DFT results

Within LDA, Rb3NaBr4 [Pm-3m] is found to have a bulk elastic modulus of 19 GPa. beta-LiAl [Fd-3m] (+3% uniaxial strain along [111], other dimensions held) was studied in r2SCAN, where its D(E) averaged from about 0.2 eV below to about 0.2 eV above EF equals 0.137 states/eV per atom, its orientationally averaged unscreened plasma frequency equals 2.719 eV, its ωp ∥ c equals 3.211 eV, its (ρλ)_avg over directions equals 43.52 10⁻¹⁶ Ω m², its in-plane ρλ product equals 56.58 10⁻¹⁶ Ω m² and its product of resistivity and electron mean free path along the c direction equals 29.77 10⁻¹⁶ Ω m². Within PBEsol, AlBGa2N4 [No. 111] is found to have a formation energy per atom of -0.82 eV per atom. Within PET-OMAD-S (machine-learned potential), zinc-blende gallium(III) arsenide (pressure: 1 GPa) is found to have a direction-averaged lattice contribution to the thermal conductivity at 300 K of 33.10 W/mK and a direction-averaged lattice contribution to the thermal conductivity at 300 K with every element isotopically pure of 33.71 W/mK. Experimentally, GaAs (F-43m) at ambient pressure has a thermal conductivity of 46 W/(m K) (typical value). Cu2NbTi [No. 47] was studied in PBEsol, where its ρ_calc equals 7.913 g/cm³, its mean NN distance equals 2.651 Å, its a-axis lattice constant equals 2.723 Å, its unit cell dimension b equals 3.853 Å, its unit-cell edge length c equals 5.357 Å and its mean distance d_avg of the 12 nearest atoms from the Nb site equals 2.718 Å. Within PBE, AlBP2 [No. 156] (under biaxial strain of +0.5% in the (11-20) plane) is found to have a volume of 16.2 Å^3/atom. vanadium (V) [No. 229] was studied in PBEsol, where its volume equals 13.0 Å^3/atom. In the lab, it shows a volume of 13.83 Å³/atom (diffraction). Al2AsSb [P-4m2] (+2% biaxial strain in the (001) plane) was studied in PBE, where its volume equals 27.7 Å^3/atom. Within LDA (VWN), CuGaNi [No. 156] (same cell size and shape as NiCuAl) is found to have a D(E) averaged from about 0.2 eV below to about 0.2 eV above EF of 0.551 states/eV per atom and a Fermi-surface average of vF of 4.855 10⁵ m/s. Mg2Si [Fm-3m] (+3% uniaxial strain along [001], other dimensions held) was studied in WC, where its E(ε) − E(0) equals 7.187 meV per atom and its σ (uniaxial, tension positive) equals 3.498 GPa. Al5Nb3 [No. 123] was studied in LDA, where its D(E) averaged from about 0.2 eV below to about 0.2 eV above EF equals 0.490 states/eV per atom. TiV2B6 [R-3m] was studied in PBEsol, where its bulk elastic modulus equals 287 GPa. Within PBEsol, Au5Sn [R32] is found to have a D(E) averaged from about 0.2 eV below to about 0.2 eV above EF of 0.257 states/eV per atom, an orientationally averaged unscreened plasma frequency of 6.209 eV, a Drude ħω_p (ab-plane component) of 6.538 eV, an ωp ∥ c of 5.492 eV, a (ρλ)_avg over directions of 12.77 10⁻¹⁶ Ω m² and an in-plane ρλ product of 11.38 10⁻¹⁶ Ω m². Ga2NbRu [No. 119] was studied in PBEsol, where its lowest zone-centre optic mode frequency (negative when imaginary) equals 100.5 cm⁻¹. Al2CuPt [No. 187] was studied in PET-OMAD-S (machine-learned potential), where its bulk elastic modulus equals 125 GPa. CdAlInSe4 [I-4] was studied in PET-OMAD-S (machine-learned potential), where its volume equals 26.5 Å^3/atom. Within PBEsol, antifluorite Mg2Ge [Fm-3m] is found to have a ρ_calc of 3.131 g/cm³, a mean NN distance of 2.754 Å, an a-axis lattice constant of 6.360 Å and a mean distance d_avg of the 8 nearest atoms from the Ge site of 2.754 Å. When it is measured, the density is 3.08 g/cm³ (antifluorite) and a = 6.378 Å (300 K). Within PBE, antifluorite sodium sulphide [No. 225] is found to have a volume of 24.0 Å^3/atom. Experimentally, it has a volume of 23.39 Å³/atom (diffraction). Within PBEsol, β-molybdenum monoboride [No. 63] is found to have an intrinsic resistivity at 300 K of 12.5 μΩ cm. In the lab, it shows a resistivity of 25 μΩ cm (β, 298 K). Within r2SCAN, HfMoN2 [P-6m2] (remark: doubtful) is found to have an intrinsic resistivity at 300 K of 76.1 μΩ cm. Within PBEsol, HfO4Sn [No. 65] (same cell size and shape as SnGeO4) is found to have a calculated direct band gap of 3.274 eV. CdHgS2 [No. 160] was studied in PET-OMAD-S (machine-learned potential), where its bulk elastic modulus equals 60 GPa. alpha-diplatinum silicide (under biaxial strain of -0.5% in the (001) plane) was studied in PBE, where its D(E) averaged from about 0.2 eV below to about 0.2 eV above EF equals 0.241 states/eV per atom, its Fermi-surface average of vF equals 10.84 10⁵ m/s, its E(ε) − E(0) equals 0.762 meV per atom and its avg. in-plane stress (+ = tension) equals -1.653 GPa. Within PET-OMAD-S (machine-learned potential), C3TiZr2 [No. 139] (remark: without LO-TO splitting) is found to have a highest phonon wavenumber at q = 0 (without LO–TO splitting) of 692 cm⁻¹.